LDA predicts that Ga4Al3InO12 (R3) has a calculated band gap of 2.97 eV.

PBE predicts that a neutral Al vacancy in Ti3Al (P63/mmc) (24-atom cell, Al-rich) (remark: doubtful: it includes the strain energy of another functional's geometry) has an E_form of 3.66 eV.

PBE+D3(BJ)-ATM predicts that aluminium antimonide (I-4m2) has a highest Γ-point phonon frequency of the simulation cell of 339.5 cm-1.

r²SCAN predicts that the (11-20) surface of Li5NCl2 (R-3m) (5.4 Å film) has an ionization energy of 3.22 eV.

r²SCAN gives the (001) surface plane of hydrophilite (calcium dichloride) (film 10.3 angstroms in thickness) a mean nearest-neighbour (NN) spacing of 2.668 Å, a slab thickness between the outermost nuclei of 8.462 Å and a shortest interatomic distance of 2.633 Å.

PBEsol predicts that a sheet of BiSb3TeSe5 has an ionization energy of 5.45 eV.

optB86b-vdW predicts that tetragonal sodium niobium oxide (P4/mbm) has a calculated band gap of 1.67 eV. As measured, NaNbO3 (Pbcm) has a band gap of 3.4 eV (photoconductivity).

PBEsol predicts that a two-dimensional (2D) nanosheet of InSbS2Te (remark: doubtful) has an electron affinity of 5.13 eV.

r²SCAN predicts that a (010)-oriented PtAuSn8 surface (C222) (film 17.6 angstroms in thickness) has an E_vac − EF of 4.14 eV.

LDA gives Ga substituting for Ge (site 4 of 6) in SnGe6Pb (P3m1) (1 in 24) an electronic density of states near the Fermi level (within about 0.4 eV) of 0.123 states/eV per atom.

vdW-DF2 predicts that a two-dimensional (2D) nanosheet of beta-gallium monosulfide (1L) has an ionization energy of 6.48 eV. When GaS (P63/mmc) is measured, the ionisation energy is 6.5 eV (ultraviolet photoemission in ultrahigh vacuum).

GFN1-xTB (tight binding) predicts that Bi2TeSe (P3m1) has a G_VRH of 17.70 GPa, an aggregate Young's modulus Y (VRH) of 48.57 GPa, an elastic constant C11 of 93.46 GPa, an elastic constant C12 of 47.01 GPa, an elastic constant C13 of 54.55 GPa and an elastic constant C33 of 74.08 GPa.